Calculated properties

Q: What does r²SCAN give for BiInS<sub>3</sub> in Pnma?
A: The K<sub>0</sub> is 35 GPa.

Q: What does r2SCAN+rVV10 give for CaNiGa2 in Cmcm?
A: The K<sub>0</sub> is 70 GPa.

Task: estimate the r2SCAN+rVV10 result for Ge<sub>3</sub>Se<sub>2</sub>S in P2<sub>1</sub>/m.
Answer: K<sub>0</sub> 28 GPa

Task: estimate the r2SCAN+rVV10 result for NdInO<sub>3</sub> (neodymium indate) in P6<sub>3</sub>cm.
Answer: K<sub>0</sub> 152 GPa

Task: estimate the r²SCAN result for Sc2B2C in R-3m.
Answer: K<sub>0</sub> 170 GPa

Task: estimate the r2SCAN+rVV10 result for AgInSnSe<sub>4</sub> in I-4.
Answer: K<sub>0</sub> 30 GPa

Task: estimate the r²SCAN result for Sc<sub>2</sub>Au<sub>2</sub>SnSi in R3m.
Answer: K<sub>0</sub> 107 GPa

Q: What does r²SCAN give for Zn<sub>3</sub>WN<sub>4</sub> in Pmn2<sub>1</sub>?
A: The K<sub>0</sub> is 162 GPa.

Q: What does r2SCAN+rVV10 give for BaMgSnBi in I4/mmm?
A: The K<sub>0</sub> is 35 GPa.

Q: What does PBEsol give for FeSb2 in Pnnm?
A: The K<sub>0</sub> is 120 GPa.
Experiment gives it a bulk modulus of 84 GPa (orthorhombic marcasite-type, high-pressure compression experiment).

Task: estimate the r²SCAN result for GaGe2Si4As in Pmm2.
Answer: K<sub>0</sub> 82 GPa

Q: What does r2SCAN+rVV10 give for LiBi<sub>3</sub>Te<sub>2</sub> in R-3m?
A: The K<sub>0</sub> is 33 GPa.